According to HSE06 hybrid DFT, LaYbSe₃ (space group Cmcm, #63) (remark: 4f levels left out) has a calculated E_gap of 1.19 eV. At the HSE06+D3 level, an ultrathin sheet of HfSn₄SSe₉ (space group Cm, #8) (1 monolayer) shows a calculated E_gap of 1.09 eV. At the HISS+SOC level, the (001) surface of LiCdBO3 (space group P-1) (5.5 Å film) shows a calculated E_gap of 5.31 eV. At the r2SCAN meta-GGA level, La₂CuAl₆Si₄(101̄1) (space group R3̄m, #166) (film 10.8 angstroms in thickness) shows a calculated E_gap of 0.00 eV. At the HSE06 hybrid DFT level, MgZn₂SSe₂ (space group Cm, #8) shows a calculated E_gap of 2.89 eV. According to optPBE-vdW, the (11-20) surface of In4AlAs3Sb2 (space group R3m) (8.7 Å film) has a calculated E_gap of 0.86 eV. According to HSE06 hybrid DFT, a sheet of In2HfSe3 (space group P21/m) (2 layers) has a calculated E_gap of 0.79 eV. At the HSEsol level, CaIrCoSi₂ (space group I4̄m2, #119) shows a calculated E_gap of 0.00 eV. According to BEEF-vdW, an ultrathin sheet of Bi₃Sb₃S₄Te₅ (space group P1, #1) (1 monolayer) has a calculated E_gap of 0.96 eV. At the DFT (PBEsol) level, Cs₂CuAgCrTe₄ (space group Cm, #8) shows a calculated E_gap of 0.00 eV. According to HISS+SOC, hexagonal La₂O₃(101̄1) (film 8.9 angstroms in thickness) has a calculated E_gap of 2.54 eV. Experimentally, bulk La2O3 (P-3m1) has a band gap of 6.0 eV (approximate). At the DFT (PBEsol) level, Ta₄Mo₅(1 1 0) (space group I4/mmm, #139) (film 6.8 angstroms in thickness) shows a calculated E_gap of 0.00 eV. According to r2SCAN meta-GGA, KHgSe(0 0 1) (space group C2/m, #12) (film 14.5 angstroms in thickness) has a calculated E_gap of 1.07 eV. According to HSE06 hybrid DFT, Mn₂Ti₃O₈ (space group C2/m, #12) (remark: not the ground state) has a calculated E_gap of 2.64 eV. At the DFT-LDA level, Mg₂BeHg₉S₆Te₆ (space group Cm, #8) shows a calculated E_gap of 0.00 eV. At the DFT-LDA level, Sr₂LiAgTe₂F₂ (space group P4̄m2, #115) shows a calculated E_gap of 1.67 eV. At the HSEsol level, TiV₆Mo₅(0 1 0) (space group Cmmm, #65) (film 6.5 angstroms in thickness) shows a calculated E_gap of 0.00 eV. At the HSE06 hybrid DFT level, Hf₂Nb₃TiC₆(1 0 0) (space group C2/m, #12) (film 14.3 angstroms in thickness) shows a calculated E_gap of 0.00 eV. According to DFT (PBEsol), the (010) surface of Y2RhSn (space group P21/m) (3.9 Å film) has a calculated E_gap of 0.00 eV. According to HSE06 hybrid DFT, a (100)-oriented film of La₂IrGe (thickness ≈ 11 Å, indices referred to the ordered cell, Y substituted for the outermost La) has a calculated E_gap of 0.00 eV. At the r²SCAN0 level, LaYMo₂N₆ (space group Pm, #6) shows a calculated E_gap of 3.20 eV. According to PBEsol+DMFT, a (100)-oriented film of FePt₂Ni (approximately 9 Å thick, with Mn on the outermost Fe sites) has a calculated E_gap of 0.00 eV. At the DFT (PBEsol) level, ZnGa₄As₄S (space group R3m, #160) shows a calculated E_gap of 0.50 eV. At the HSE06 hybrid DFT level, Ca₂Pt₂GaSn₃ (space group Cm, #8) shows a calculated E_gap of 0.00 eV. According to HSE06 hybrid DFT, LaAg₈Te₆(112̄0) (space group R3̄, #148) (film 7.6 angstroms in thickness) has a calculated E_gap of 0.00 eV. At the r2SCAN meta-GGA level, Zr₅Fe₄Rh(1 0 1) (space group P4/mmm, #123) (film 6.2 angstroms in thickness) shows a calculated E_gap of 0.00 eV. According to DFT-LDA, Co₂WGe₂ (space group Fmmm, #69) has a calculated E_gap of 0.00 eV. At the HISS level, CaAg₂Ga(101̄0) (space group R3̄m, #166) (film 6.5 angstroms in thickness) shows a calculated E_gap of 0.00 eV. According to HSE06 hybrid DFT, Ta₄WMo(1 1 0) (space group P4/mmm, #123) (film 4.5 angstroms in thickness) has a calculated E_gap of 0.00 eV. At the GW (G0W0 from r²SCAN) level, KBiSe₂(112̄0) (space group R3m, #160) (film 4.2 angstroms in thickness) shows a calculated E_gap of 4.17 eV. In the lab, KBiSe2 (R-3m) shows an optical gap of 1.09 eV (at room temperature, by diffuse reflectance, on a powder). At the DFT-LDA level, Cs2AgPbBr3Cl3 (space group Fmm2) shows a calculated E_gap of 0.00 eV. At the HSE06 hybrid DFT level, ZrAuZn₂(1 1 0) (space group Fm3̄m, #225) (film 9.0 angstroms in thickness) shows a calculated E_gap of 0.00 eV.